- TaNbO<sub>5</sub> in Pmm2: GGA-PBE harmonic average of the effective mass of holes over crystal directions 1.970 m₀
- ZnCo3C in Pm-3m, spins ferromagnetic: GGA-PBEsol atomic volume 10.1 Å³/atom
- ZrCuSn<sub>2</sub> in P4/nmm: GGA-PBEsol mean density of states in a window of roughly ±0.2 eV centred on E<sub>F</sub> 0.486 states/eV per atom
- LiAg5Sn2 in Pm: PET-MAD-S 1.6 (machine-learned potential) atomic volume 18.5 Å³/atom
- FeCo<sub>2</sub>Pt in Cm: SevenNet-l3i5 (machine-learned potential) ΔE<sub>f</sub> -0.08 eV atom⁻¹
- SrCdOTe in Cmcm: rev-vdW-DF2 cell parameter a 4.244 angstrom, lattice parameter b 14.55 angstrom, c lattice constant 6.295 angstrom, ρ<sub>calc</sub> 5.873 g/cm3, average nearest-neighbor distance ⟨d<sub>NN</sub>⟩ 2.500 angstrom
- NiPt in P-6m2, fixed NiAg cell: r²SCAN density of states at the Fermi energy 1.389 states/eV per atom, spin polarization around the Fermi energy -74.63 %, largest on-site spin moment 0.899 μB [expt.: unstrained Ni0.5Pt0.5 (alloy, Fm-3m): ordered moment 0.28 μB (for Ni, magnetic diffuse neutron scattering)]
- In<sub>6</sub>Se<sub>5</sub>S, two-dimensional (2D) nanosheet, both in-plane lattice constants changed by -1%: PBE0@PBE theoretical lowest direct band-gap energy E<sub>dir</sub> 3.196 eV
- ordered WSe<sub>1.5</sub>S<sub>0.5</sub>, two-dimensional (2D) nanosheet, both in-plane lattice constants changed by +2%: GGA-PBE average nearest-neighbor distance ⟨d<sub>NN</sub>⟩ 2.494 angstrom, thickness t measured between outermost atomic centres 3.405 angstrom, shortest W–neighbor distance in the first coordination shell 2.428 angstrom, longest W–neighbour distance in the first coordination sphere 2.567 angstrom
- Sr2PdO3 in Immm, +1.5% biaxial strain in the (100) plane, other dimensions held: GGA-PBE (remark: doubtful: the gap is so narrow that the bands may be crossed or inverted) theoretical lowest direct band-gap energy E<sub>dir</sub> 0.328 eV
- Fe<sub>7</sub>CoNi<sub>6</sub> in P4/mmm, uniaxially strained by -2.4% along [001]: MEAM (force field) ΔE vs. the undeformed cell 4.311 meV per atom, uniaxial stress (tension positive) -4.720 GPa
- wurtzite GaAs in P63mc, +1.2% uniaxial strain along [11-20]: PET-OMAD-S (machine-learned potential) atomic volume 22.8 Å³/atom [expt.: unstrained GaAs (F-43m): volume 22.59 Å³/atom (diffraction)]
- RhIrAl2 in P4/mmm: r2SCAN+rVV10 (remark: doubtful: it includes the strain energy of another functional's geometry) ΔE<sub>f</sub> -1.11 eV atom⁻¹
- Si<sub>4</sub>C in Cm, biaxially strained by +1% in the (0001) plane: Tersoff (force field) atomic volume 16.0 Å³/atom
- SrC2N2S2 in C2/c, -2% biaxial strain in the (001) plane: r²SCAN (remark: doubtful) CBM effective mass 1.53 m₀
- Ba2NiWO6 in Fm-3m: LDA+U net spin moment 0.20 μB per atom
- 6H-SiC in P6<sub>3</sub>mc, relaxed from P63mc polymorph 2: GGA-PBEsol (remark: doubtful: it includes the strain energy of another functional's geometry) E − E(P63mc, form 1) 0.14 meV per atom
- Y<sub>3</sub>In<sub>2</sub>N<sub>5</sub> in R-3m: HSEsol theoretical band-gap energy 2.46 eV
- ordered Hf<sub>0.25</sub>Ti<sub>0.75</sub>N in P4/mmm, under biaxial strain of +3% in the (100) plane, other dimensions fixed: MACE-MPA-0 (machine-learned potential) ΔE vs. the undeformed cell 31.20 meV per atom, half-trace of the in-plane stress tensor (compression negative) 15.34 GPa
- RbI in P63/mmc, at 1 GPa, started as P63/mmc: GW (G0W0 from PBE) theoretical band-gap energy 5.87 eV [expt.: RbI (rocksalt, Fm-3m) at ambient pressure: band gap 6.1 eV]
- PbSnSeTe in P4/mmm, -2% uniaxial strain along [110]: GGA-PBEsol ΔE vs. the undeformed cell 5.598 meV per atom, uniaxial stress (tension positive) -3.026 GPa
- Al<sub>3</sub>PAsSb in Imm2: GGA-PBEsol (remark: doubtful) CBM effective mass 0.33 m₀
- PtNi3SiGe3 in Pm, on the lattice of CoNi3SiGe3: GGA-PBEsol mean density of states in a window of roughly ±0.2 eV centred on E<sub>F</sub> 0.296 states/eV per atom
- PbCaZr<sub>2</sub>O<sub>6</sub> in P4/mmm: DFT-LDA (remark: without LO-TO splitting) top zone-centre optical mode 812 cm^-1
- Li4Ti2SiGeO10 in P-4m2, +1.2% biaxial strain in the (001) plane: GGA-PBEsol CBM effective mass 2.29 m₀
- Lu6Fe2In in Immm: GGA-PBE largest on-site spin moment 1.350 μB
- ordered In<sub>0.25</sub>Ga<sub>0.25</sub>Al<sub>0.5</sub>Sb<sub>0.25</sub>As<sub>0.75</sub> in Amm2: GGA-PBEsol atomic volume 25.6 Å³/atom
- cubic PbHfO3 in Pm-3m, started as Pmmm: vdW-DF-cx theoretical lowest direct band-gap energy E<sub>dir</sub> 2.427 eV [expt.: PbHfO3 (perovskite, Pbam): band gap 3.4 eV (optical measurement)]
- ordered InGa<sub>0.5</sub>Al<sub>0.5</sub>S<sub>3</sub> in P-6m2, at a pressure of 3 GPa: revPBE+D3(BJ) theoretical band-gap energy 0.57 eV
- MnFe<sub>2</sub>Pt<sub>4</sub>Ni<sub>5</sub> in Pmmm: GGA-PBEsol mean density of states in a window of roughly ±0.4 eV centred on E<sub>F</sub> 0.829 states/eV per atom, spin polarization around the Fermi energy -30.13 %, largest on-site spin moment 3.479 μB
- NiP<sub>2</sub>GeSe<sub>6</sub> in C2, fixed NiP<sub>2</sub>SnSe<sub>6</sub> cell: rev-vdW-DF2 largest on-site spin moment 1.097 μB
- Hg<sub>3</sub>STe<sub>2</sub> in P3m1: PET-OMat-S (machine-learned potential) lowest zone-center optical phonon frequency (negative if imaginary) 18.55 cm^-1